Q: What does DFT (PBEsol) give for xenotime YPO₄?
A: The calculated band gap is 5.96 eV.
Experimentally, YPO4 (I41/amd) has an optical gap of 8.55 eV (powder, 7 K, exciton peak in VUV luminescence excitation spectrum).